Computed values

Ba₂AlTaO₆ (space group P4/mmm, No. 123), -1% (001) biaxial strain; PBEsol; minimum optical phonon frequency ω_min at the Γ point (imaginary modes negative): 111.3 1/cm; average ε∞: 4.973
LiNbO₃ (space group C2/m, No. 12); LDA; E_form: -2.9 eV atom⁻¹ [experimental value: LiNbO3 (rhombohedral, R3c): formation enthalpy -1342 kJ/mol, or -2.782 eV/atom (powder, 298 K, oxide melt solution calorimetry with thermochemical cycle)]
ZnTiSn (space group P6₃/mmc, No. 194); PET-OMat-S (machine-learned potential) (remark: without LO-TO splitting); highest optical phonon frequency at Γ: 187 1/cm
TiWSi₄ (space group Amm2, No. 38), -2.4% (001) biaxial strain; r2SCAN; lattice parameter a: 3.757 Å; b lattice parameter: 3.291 Å; c: 13.30 Å; density ρ: 6.951 g/cm3; average nearest-neighbor distance ⟨dNN⟩: 2.506 Å; minimum distance from W to its nearest neighbors: 2.576 Å
ZrSiO₄ (space group I4₁md, No. 109); MACE-MPA-0+D3(BJ) (machine-learned potential); V/N: 10 Å³/atom [experimental value: ZrSiO4 (I41/amd): volume 10.90 Å³/atom (diffraction)]
In3AlP2As2 (space group C2); r2SCAN; lattice parameter a: 13.13 Å; b lattice parameter: 5.894 Å; c: 5.893 Å; density ρ: 4.742 g/cm3; average nearest-neighbor distance ⟨dNN⟩: 2.469 Å; angle β between the conventional lattice vectors a and c: 116.4 degrees
GaAl₂BN₄ (space group P3m1, No. 156), pressurized to 6 GPa; PBEsol; lattice parameter a: 2.986 Å; c: 9.692 Å; density ρ: 4.228 g/cm3; average nearest-neighbor distance ⟨dNN⟩: 1.758 Å; minimum distance from Ga to its nearest neighbors: 1.878 Å; longest center-to-vertex distance in the Ga coordination polyhedron: 1.916 Å
MgZn4O5 (space group Cm), -3.6% biaxial strain in the (100) plane, other dimensions held; PBE; average nearest-neighbor distance ⟨dNN⟩: 1.946 Å; minimum distance from Zn to its nearest neighbors: 1.953 Å; longest center-to-vertex distance in the Zn coordination polyhedron: 1.963 Å
GeSb₂Se₂Te₂, ultrathin sheet, under an in-plane biaxial strain of -1.5%; PBE; conduction-band effective mass: 0.35 m0
SnGa₂O₄ (space group Ama2, No. 40); SevenNet-l3i5 (machine-learned potential); V/N: 16 Å³/atom
FePtAs (space group P6̄2m, No. 189), -3.6% (0001) biaxial strain; PBE; strain component in the direction normal to (0001): 7.901 %
chalcopyrite CuGaSe₂ (space group I4̄2d, No. 122), pressurized to 6 GPa; PBEsol; lattice parameter a: 5.461 Å; c: 10.86 Å; density ρ: 5.974 g/cm3; average nearest-neighbor distance ⟨dNN⟩: 2.345 Å; minimum distance from Ga to its nearest neighbors: 2.392 Å; longest center-to-vertex distance in the Ga coordination polyhedron: 2.392 Å [experimental value: CuGaSe2 (chalcopyrite, I-42d) at ambient pressure: a = 5.6 Å (X-ray diffraction), density 5.57 g/cm³ (298 K)]
LuYAl₂O₆ (space group P3̄m1, No. 164); PBEsol; V/N: 11 Å³/atom
TaMoSSe₃ (space group P3m1, No. 156); r2SCAN+rVV10 (remark: doubtful: it includes the strain energy of another functional's geometry); E_form: -0.9 eV atom⁻¹
SiO₂ (space group Cm, No. 8); PBE0@PBE; calculated lowest direct bandgap: 8.070 eV [experimental value: SiO2 (P42/mnm): optical gap 8.75 eV (single crystal, 290 K, optical absorption threshold)]
TiMoSe₂Te₂, ultrathin sheet; PBEsol; E_form: -0.6 eV atom⁻¹
Ba3FeN3 (space group P63/m); LDA; magnetic moment: 0.0 Bohr magnetons per atom
SrAl₂HfO₆ (space group Imm2, No. 44); MACE-MPA-0+D3(BJ) (machine-learned potential); E_form: -3.3 eV atom⁻¹
hexagonal BN; GW (G0W0 from LDA); calculated lowest direct bandgap: 4.981 eV [experimental value: BN (hexagonal (h-BN), P63/mmc): smallest direct gap 6.45 eV (film, doped, 300 K, photocurrent excitation spectroscopy)]
YSc2InN4 (space group I-4m2); PBEsol; bulk modulus K: 188 GPa
Sn2S3Se (space group Cm); BLYP+D3(BJ) (remark: doubtful); conduction-band effective mass: 0.33 m0
LT-TiPtGe, uniaxially strained by +2.4% along [001], zero transverse strain; r2SCANh; calculated bandgap: 1.6 eV
ordered MgSn₀.₅Si₀.₅N₂ (space group I4̄, No. 82), uniaxial strain ε = +1.5% along [100]; PET-OMat-S+D3(BJ) (machine-learned potential); minimum optical phonon frequency ω_min at the Γ point (imaginary modes negative): 223.0 1/cm
Ba₂NbSnO₆ (space group P4/mmm, No. 123), -2.25% (001) biaxial strain; PBE; density of states within about 0.2 eV of the Fermi energy: 0.309 states/eV per atom